compound, space group, case, theory, remark, calculated E_g (direct) [eV], measured
HfO2 (100) surface, Pmn21, 5.1 Å thin film, DFT-HSE06, -, 4.340, bulk HfO2 (phase not stated): smallest direct gap = 5.9 eV
SnGa2I6, R3, "two-dimensional crystal, 2-layer", rVV10, -, 1.853, -
Hg3CdS2Te2 (11-20) surface, R3m, 6.6 Å thin film, HISS, -, 1.946, -
vacancy-ordered double perovskite HfRb2Cl6 (111) surface, Fm-3m, 5.8 Å thin film, DFT-PBEsol, -, 4.253, -
HfTiSnS6, Cm, "sheet, 1 layer", HSE06+D3(BJ), -, 1.819, -
YKO2 (11-20) surface, P63/mmc, 8.6 Å thin film, DFT-HSE06, -, 2.989, -
ZnCd4Te5 (010) surface, Cm, 9.0 Å thin film, rev-vdW-DF2, -, 1.418, "bulk ZnCd4Te5 (alloy, F-43m): band gap = 1.57 eV (300 K, optical transmission cut-on)"
Zr2Lu2O7 (110) surface, C2/m, 10.9 Å thin film, DFT-r2SCAN, -, 4.011, -
Sn3Zr2S3Se7, Cm, -, BEEF-vdW, doubtful: the gap is so narrow that the bands may be crossed or inverted, 0.542, -
KLiPdCl6, P312, "(11-20) surface, 9.4 Å film", rSCAN, -, 0.462, -
Cd5STe4 (11-20) surface, R3m, 9.0 Å thin film, DFT-PBEsol, -, 1.400, -
InSbGeTe4, R3m, -, SCAN, -, 0.709, -
LaAs2, P21/c, -, HISS+SOC, -, 1.401, -
BiInSe3, Pnma, "(100) surface, 4.9 Å film", DFT-r2SCAN, -, 1.211, -
InGa2P3, C2/m, "(100) surface, 11.9 Å film", MS-B86bl, -, 0.882, -
AcLaS4, Cm, "(010) surface, 12.9 Å film", DFT-HSE06, -, 2.944, -
CsAsH (010) surface, C2/m, 11.3 Å thin film, HSEsol, -, 0.950, -
Cu2GeO3 (010) surface, Cc, 5.3 Å thin film, HISS, -, 3.065, -
Ca5MgS6, C2/m, "(010) surface, 11.8 Å film", DFT-HSE06, -, 3.373, -
Zn4CdSe4Te (11-20) surface, R3m, 6.1 Å thin film, SOGGA, -, 1.726, -
orthorhombic SnCdO3 (100) surface, -, 8.4 Å thin film, HSEsol, -, 2.404, bulk SnCdO3 (Pnma): band gap = 3.0 eV (powder)
In2GaAlTe4, I-42m, "(100) surface, 12.4 Å film", DFT-r2SCAN, -, 0.475, -
K3InBr4, I4/mmm, "(100) surface, 16.3 Å film", DFT (LDA), -, 2.683, -
Hf3PtS8, P2/m, "sheet, 2 layers", rVV10, -, 1.321, -
Fr2SnI4, I4/mmm, "(100) surface, 9.2 Å film", MS0, -, 1.303, -
Al5P2As2Sb (010) surface, Cm, 4.0 Å thin film, DFT-HSE06, -, 2.772, -
Cd2ZnSSe2, P3m1, "(11-20) surface, 6.2 Å film", DFT-HSE06, -, 2.621, -
Hg4CdSe3Te2 (100) surface, Imm2, 6.7 Å thin film, DFT-HSE06, -, 1.243, -
SbSeCl, P63mc, "two-dimensional crystal, 3-layer", GW (G0W0@HSE06), doubtful, 1.174, -
NaPSe3, P-1, -, DFT-PBEsol, -, 1.321, -
AlGa3SeTe5 (010) surface, Cm, 4.1 Å thin film, HISS, -, 2.631, -
Cd2SeTe (110) surface, I-42d, 8.9 Å thin film, BLYP, -, 1.277, -